Within r²SCAN, TaNb2CN2 (C2/m) (at 4 GPa) is found to have a theoretical Eg of 0.00 eV. Within LDA, ordered Si0.875Ge0.125 (Cm, No. 8) is found to have a theoretical Eg of 0.27 eV. Within HSEsol, a sheet of WSSe (remark: doubtful: the step to a band edge, which was taken from another method's bands, may not hold here) is found to have a theoretical Eg of 0.00 eV. RuCo (P3m1, No. 156) (+2% equibiaxial strain in (0001)) was studied in GGA-PBEsol, where its theoretical Eg equals 0.00 eV. MgAlLuO4 (I4mm, No. 107) was studied in GGA-PBEsol, where its theoretical Eg equals 1.55 eV. WMoSe2Te2 (P-6m2) (+2.4% biaxial strain in the (0001) plane) was studied in GW (G₀W₀@PBE) (remark: doubtful: the step to a band edge, which was taken from another method's bands, may not hold here), where its theoretical Eg equals 0.67 eV. Within r²SCAN, CdCr2Se4 spinel (-1% [111] uniaxial strain) (remark: doubtful: the k-points may have missed a band edge, or a crossing of bands) is found to have a theoretical Eg of 0.75 eV. In experiments on unstrained CdCr2Se4 (Fd-3m), the band gap is 1.16 eV (20 K). Within HSEsol, Ba2Mn3As2O2 (I4/mmm, No. 139) (remark: not the ground state) is found to have a theoretical Eg of 0.00 eV. Within GGA-PBEsol, Li2TaNbO6 (C2/m) (+2.4% uniaxial strain along [100]) is found to have a theoretical Eg of 3.68 eV. Within r²SCAN, ordered In0.25Al0.75N (Cm, No. 8) is found to have a theoretical Eg of 2.63 eV. Within rev-vdW-DF2, Mo4SeTe7 (P3m1) (+1% biaxial strain in the (0001) plane) is found to have a theoretical Eg of 0.30 eV. ordered Al0.25In0.75As (P-43m, No. 215) was studied in GW (G₀W₀@PBE), where its theoretical Eg equals 0.76 eV. Within HSE, ordered Sn0.0625Ge0.0625Si0.875 (P-42m, No. 111) is found to have a theoretical Eg of 0.88 eV. tetragonal HfO2 (at a pressure of 8 GPa) was studied in HSE, where its theoretical Eg equals 6.28 eV. In experiments on HfO2 (phase not stated) at ambient pressure, the band gap is 5.65 eV (indirect). vacancy-ordered double perovskite Cs2PdCl6 (same cell size and shape as Cs2PdBr6) was studied in HSE06@PBE, where its theoretical Eg equals 2.86 eV. SnSiO3 (Amm2) was studied in GW (G₀W₀@PBEsol), where its theoretical Eg equals 2.26 eV.